DFT results

Zr5Ti3Se8 [Cm]; PBEsol; calculated E_g 0.0 eV
TiMo3S2Se6 [Cm], N substituting for S (next to 3 Mo), 1 in 4; BEEF-vdW (remark: doubtful: it includes the strain energy of another functional's geometry); energy of substitution 1.8 eV
Sc3AuAl2 [P4/mmm], (110) surface, 7.2 Å film; r²SCAN; surface energy 1.4 J/m^2
La4HfAs5 [I4], (100) surface, 14.1 Å film; PBEsol; average nearest-neighbor distance 2.811 Å; slab thickness d between the centres of the outermost atoms 13.43 Å; minimum nearest-neighbour distance 2.567 Å
CrIrAl2 [Fm-3m], (110) surface, 4.2 Å film; HSE06; electronic density of states near the Fermi level (within about 0.2 eV) 0.470 states/eV per atom; spin polarization ratio near the Fermi energy -14.00 %; largest single-site spin moment (m_max) 3.893 Bohr magnetons
Sc3CoCu2 [Cmmm], W dopant on a Sc site (8-fold site), 8.33% W; PBEsol; electronic density of states near the Fermi level (within about 0.4 eV) 0.763 states/eV per atom; total magnetic moment per cell 0.000 Bohr magnetons; largest single-site spin moment (m_max) 0.000 Bohr magnetons
Hf3Rh2In3 [P31m]; HSE06; electronic density of states near the Fermi level (within about 0.4 eV) 0.338 states/eV per atom
Sr5Nb2V2O15 [P3m1]; r²SCAN; formation enthalpy -3.1 eV atom⁻¹
Nb3AlC2N2 [P3m1]; HSE06; electronic density of states near the Fermi level (within about 0.4 eV) 0.364 states/eV per atom
calcia [P6_3/mmc]; HISS; calculated E_g 5.3 eV [expt.: CaO (rocksalt, Fm-3m): band gap 6.9 eV]
Sc3CoRh2Pt6 [C2/m]; PBEsol+DMFT; largest persistent d-electron local moment in the paramagnet 1.491 Bohr magnetons; largest equal-time local magnetic moment of any d shell 1.821 Bohr magnetons; effective mass enhancement 2.206
BeZn2SSe2 [Imm2], (100) surface, 7.6 Å film; sX-LDA; conduction band minimum below the vacuum level 3.3 eV
inverse Heusler Fe2CoGe; rVV10; electronic density of states near the Fermi level (within about 0.4 eV) 0.623 states/eV per atom; spin polarization ratio near the Fermi energy 1.14 %; largest single-site spin moment (m_max) 2.593 Bohr magnetons
Ca3Pt4Ga2 [C2/m], (010) surface, 6.4 Å film; r²SCAN (remark: doubtful); electronic density of states near the Fermi level (within about 0.2 eV) 0.416 states/eV per atom
CoNiCu3Al5 [P4mm], (110) surface, 8.2 Å film; HSE06; calculated E_g 0.0 eV
La6Ge2AsTe3 [P-1], neutral Ge interstitial, 36-atom cell, from the pure elements; SevenNet-0 (machine-learned potential); defect formation energy 0.8 eV
YSc2Hf3Ir6 [Immm]; r²SCAN; electronic density of states near the Fermi level (within about 0.4 eV) 0.532 states/eV per atom; Voigt–Reuss–Hill shear modulus 68.75 GPa; Young's modulus E in the Hill approximation 184.0 GPa; excess enthalpy over a mechanical mixture of I4/mmm ScHfIr2 and I4/mmm YHfIr2 5.280 meV atom⁻¹; polycrystalline Poisson's ratio ν (Hill average) 0.339; polycrystalline longitudinal sound velocity 4.365 km s⁻¹
SnPt4Se10 [P-3m1], neutral Se vacancy (site 4 of 5), 45-atom cell; rVV10; electronic density of states near the Fermi level (within about 0.4 eV) 0.301 states/eV per atom
FeNi5 [Amm2], neutral Ni vacancy (site 1 of 5), 36-atom cell; PBEsol; mean outward NN displacement Δr around the defect -0.028 Å; maximum change in position of a host atom 0.037 Å
Fe2Pt2Ni5, (100) film, about 12 Å thick (on the ordered crystal's own axes), with Co for the outermost Ni; HISS; magnetic moment 1.5 μ_B/atom
NbMo [P4/nmm]; PBEsol; calculated E_g 0.0 eV
K3LaBr6 [R-3], (11-20) surface, 12.4 Å film; rev-vdW-DF2; conduction band minimum below the vacuum level 2.8 eV
Au3Cu [Pm-3m], Pd dopant on a Cu site, 1 in 8; r2SCAN+rVV10; energy of substitution -0.2 eV
Co2PtSi2 [P4/mbm], (100) surface, 9.9 Å film; r²SCAN; magnetic moment 0.2 μ_B/atom
CaLa2Zn [P4mm], neutral La antisite on the Ca site, 32-atom cell, from the pure elements; PBEsol; defect formation energy -0.2 eV
Sr2CdTeO6 [C2/m], (010) surface, 11.5 Å film; HSE06; calculated E_g 3.0 eV [expt.: bulk Sr2CdTeO6 (P21/c): band gap 3.8 eV (powder, diffuse reflectance)]
barium silicofluoride [Fm-3m], (110) surface, 15.1 Å film; HSE06; conduction band minimum below the vacuum level 2.0 eV
Ta3W4Mo2 [P-3m1], (0001) surface, 16.5 Å film; r2SCAN+SOC; surface energy 3.5 J/m^2
Hf2Pt2GaBi [I-42d]; PBEsol; Θ_D (elastic) 250.9 K
TaWMo3S10 [Cm]; r2SCAN+D3(BJ); average volume per atom 18 Å³/atom
Cs2HgClBr3 [Immm]; r²SCAN; lattice parameter along the a axis 5.522 Å; lattice parameter b 5.614 Å; lattice constant c 17.55 Å
La2YLuO6 [P21/c]; MS-PBEl; calculated widest DOS gap near the Fermi level E_F 4.671 eV; calculated gap between the highest occupied and lowest unoccupied levels 4.671 eV